According to SCAN, MnK6Te4 (P6_3mc) (alternating spin-up and spin-down (0001) planes) has a magnetic moment of 0.0 μB per atom. According to CHGNet 0.3.0 (machine-learned potential), PdTe2 (P-3m1) (+1.2% biaxial strain in the (0001) plane) has a volume of 26 Å³ per atom. When unstrained PdTe2 (P-3m1) is measured, the volume is 23.90 Å³/atom (113 K, diffraction). According to PBE, InNi4Mn2Sb (R-3m) (under biaxial strain of +1% in the (0001) plane, other dimensions fixed) has a mean distance to the nearest neighbour of 2.608 Å, a shortest distance from Mn to its first shell of neighbours of 2.611 Å and a longest distance from Mn to its first shell of neighbours of 3.090 Å. At the PBE level, BaSrTi2O6 (Imm2) (+3.6% biaxial strain in the (010) plane) shows a longest distance from Ba to its first shell of neighbours of 3.174 Å and a strain normal to the (010) plane of -2.322 %. At the GLLB-SC level, Ga2PAs (Cm) (+0.8% uniaxial strain along [001]) shows a calculated smallest direct gap of 1.629 eV. In experiments on GaP0.5As0.5 (alloy, F-43m), the smallest direct gap is 2.04 eV (polycrystal, 1e+17 carriers per cm³, 300 K, electroreflectance). According to SevenNet-0 (machine-learned potential), Sn2Zn4SiGeO12 (R3) has a volume of 11 Å³ per atom. At the r2SCAN level, Ga3In2B3N8 (Pm) shows a mean distance from the B site to its 4 nearest neighbours of 1.700 Å. At the MEAM (force field) level, CuPt (P3m1) shows a volume of 14 Å³ per atom.